DFT results

Q: What does DFT-PBE give for AuCrTe₂ in P3̄m1, #164 (biaxial ε∥ = +1%, (112̄0) plane)?
A: The density of states within about 0.2 eV of the Fermi energy is 0.356 states/eV per atom, the avg. Fermi velocity vF is 5.164 10⁵ m/s, the spin polarization P close to the Fermi level is 29.70 %, the largest single-site spin moment (m_max) is 3.229 Bohr magnetons, the strain energy is 1.064 meV/atom and the average in-plane stress (σxx + σyy)/2 (tensile > 0) is 0.715 GPa.

Task: estimate the RPBE result for Sn₂SiGe₃ in Imm2, #44 (biaxial ε∥ = +0.5%, (001) plane).
Answer: density of states within about 0.2 eV of the Fermi energy 0.042 states/eV per atom

Task: estimate the vdW-DF-cx result for ordered Sn₀.₅Ge₀.₅ in Imm2, #44.
Answer: density of states within about 0.2 eV of the Fermi energy 0.100 states/eV per atom

Task: estimate the DFT (LDA) result for Zr₂S₂SeTe in P3m1, #156.
Answer: density of states within about 0.2 eV of the Fermi energy 0.575 states/eV per atom

Task: estimate the r2SCAN+rVV10 result for CuZnO₂ in Pmma, #51.
Answer: density of states within about 0.2 eV of the Fermi energy 0.375 states/eV per atom

Task: estimate the GFN1-xTB (tight binding) result for MoNbS₄ in P6̄m2, #187 (ε_biax = +2.4% in the (0001) plane, all other strains zero).
Answer: density of states within about 0.2 eV of the Fermi energy 0.779 states/eV per atom, strain energy 10.32 meV/atom and average in-plane stress (σxx + σyy)/2 (tensile > 0) 3.730 GPa

Task: estimate the DFT-PBE result for Mo6NiRh in Pm-3 (+1% biaxial strain in the (110) plane).
Answer: density of states within about 0.2 eV of the Fermi energy 1.265 states/eV per atom, strain energy 3.252 meV/atom and average in-plane stress (σxx + σyy)/2 (tensile > 0) 3.611 GPa

Task: estimate the DFT-r2SCAN result for Nb₂Ge in P3̄m1, #164.
Answer: density of states within about 0.2 eV of the Fermi energy 0.520 states/eV per atom and avg. Fermi velocity vF 5.339 10⁵ m/s

Task: estimate the DFT-r2SCAN result for Ti₂CoCu in P4/mmm, #123 (remark: doubtful).
Answer: density of states within about 0.2 eV of the Fermi energy 0.663 states/eV per atom, avg. Fermi velocity vF 3.329 10⁵ m/s and largest single-site spin moment (m_max) 1.452 Bohr magnetons

Q: What does DFT-PBEsol give for half-Heusler MnPtSn in F-43m (at 3 GPa)?
A: The density of states within about 0.2 eV of the Fermi energy is 0.594 states/eV per atom, the avg. Fermi velocity vF is 5.096 10⁵ m/s, the spin polarization P close to the Fermi level is -15.71 % and the largest single-site spin moment (m_max) is 3.502 Bohr magnetons.
Experimentally, MnPtSn (cubic half-Heusler, F-43m) at ambient pressure has an ordered moment of 3.52 μB (for Mn, 2 K, powder neutron diffraction).

Q: What does DFT-PBE give for IrNi3Si4 in Pm (+2% biaxial strain in the (100) plane, other dimensions held)?
A: The density of states within about 0.2 eV of the Fermi energy is 0.290 states/eV per atom and the average in-plane stress (σxx + σyy)/2 (tensile > 0) is 6.723 GPa.

Q: What does LAK give for Mo in Im-3m?
A: The density of states within about 0.2 eV of the Fermi energy is 0.533 states/eV per atom and the avg. Fermi velocity vF is 8.226 10⁵ m/s.

Q: What does DFT-PBE give for Ti2NbN3 in P-3m1 (+1.6% biaxial strain in the (0001) plane)?
A: The density of states within about 0.2 eV of the Fermi energy is 0.440 states/eV per atom.

Task: estimate the DFT-PBE result for Pd₆Ge₂Si in P6̄2m, #189 (biaxial ε∥ = +3.6%, (0001) plane).
Answer: density of states within about 0.2 eV of the Fermi energy 0.265 states/eV per atom and average in-plane stress (σxx + σyy)/2 (tensile > 0) 3.224 GPa

Q: What does DFT-PBEsol give for BaAlGa in P6̄m2, #187?
A: The density of states within about 0.2 eV of the Fermi energy is 0.716 states/eV per atom, the avg. Fermi velocity vF is 2.954 10⁵ m/s, the Voigt–Reuss–Hill shear modulus is 25.61 GPa, the isotropic Young's modulus in the Voigt–Reuss–Hill (VRH) scheme is 63.27 GPa, the elastic stiffness constant C11 is 82.93 GPa and the elastic stiffness constant C12 is 33.19 GPa.

Task: estimate the DFT-PBEsol result for ZrNbCN in R3m, #160 (using the TiNbCN cell parameters).
Answer: density of states within about 0.2 eV of the Fermi energy 0.288 states/eV per atom and avg. Fermi velocity vF 7.561 10⁵ m/s